Computed values

Calculations on TiAs2S6 (R3) ((0001)-plane biaxial strain: +1.5%) with HSE06+D3 yield a theoretical band gap of 2.28 eV.
With HSE, we obtain for the sodium lithium actinium phosphide NaLi2AcP2 (P-3m1) ((0001)-plane biaxial strain: -3%) a theoretical band gap of 1.32 eV.
Calculations on Ti3CN2 (I4/mmm) with LDA yield a theoretical band gap of 0.00 eV.
Calculations on AlBN2 (P-4m2) (under 7.5 GPa) with LDA (VWN) yield a theoretical band gap of 2.53 eV.
With HSE, we obtain for intermetallic Ba6NaCd2In3 (Immm) (ε_biax = +2% in the (010) plane, all other strains zero) a theoretical band gap of 0.00 eV.
Calculations on bismuthinite (Bi2S3) (Pnma) with GW (G0W0 from r²SCAN) yield a theoretical band gap of 1.87 eV. Experimentally, it has a band gap of 1.3 eV (orthorhombic).
With GGA-PBEsol, we obtain for Hf2ZrTe3H6 (Cm) (remark: doubtful: the gap is so narrow that the bands may be crossed or inverted) a theoretical band gap of 0.09 eV.
With SCAN, we obtain for TiBiS2 (P-6m2) (+3.6% shear strain between [11-20] and [0001]) a theoretical band gap of 0.00 eV.
With MVS, we obtain for Hf6TeSe3 (Amm2) (+1% biaxial strain in the (001) plane) a theoretical band gap of 0.00 eV.
With GGA-PBEsol, we obtain for the rubidium lithium fluoride RbLi2F3 (I4/mmm) a theoretical band gap of 7.10 eV.
With HSE, we obtain for HgZnSeS (Cc) (+1.2% uniaxial strain along [010]) a theoretical band gap of 1.18 eV.
Calculations on MgZn4S4Se (Imm2) with HISS+SOC yield a theoretical band gap of 3.56 eV.
With HSE, we obtain for ordered Si0.5Ge0.25Sn0.25 (P3m1) a theoretical band gap of 0.37 eV.
With HSE, we obtain for 2H delafossite AgAlO2 ((11-20)-plane biaxial strain: -1.5%) a theoretical band gap of 3.03 eV. Experiment gives unstrained AgAlO2 (Pna21) a band gap of 2.83 eV.
Calculations on Fr4BiAsSb4 (Fmm2) with GGA-PBEsol yield a theoretical band gap of 0.23 eV.
Calculations on Ru2GeO (R3m) with HSE yield a theoretical band gap of 0.00 eV.
With TM, we obtain for Cs3PS3 (R3m) (uniaxial strain ∥ [1-100]: +1.5%, transverse dimensions constant) a theoretical band gap of 2.42 eV.
With DD-r²SCANH, we obtain for the indium gallium aluminum antimonide InGaAl3Sb5 (Imm2) a theoretical band gap of 1.34 eV.
Calculations on YLuNbAsO8 (I-4m2) with HSE yield a theoretical band gap of 5.84 eV.
Calculations on the strontium iron gold phosphide Sr2FeAuP2 (P-6m2) with HISS (remark: not the ground state; doubtful: the run may have ended in a false, metastable or unconverged electronic or spin state) yield a theoretical band gap of 0.00 eV.
With HISS, we obtain for the indium gallium telluride InGaTe3 (P2_1/m) a theoretical band gap of 0.46 eV.
With HSE, we obtain for Cs2PbBrI3 (Immm) (-0.8% biaxial strain in the (001) plane) a theoretical band gap of 2.42 eV.
With GGA-PBEsol, we obtain for GaAl2As2Sb (Imm2) (ε_biax = +3.6% in the (010) plane, all other strains zero) a theoretical band gap of 0.55 eV.
Calculations on intermetallic MgNbGa2 (P4/mmm) with SOGGA yield a theoretical band gap of 0.00 eV.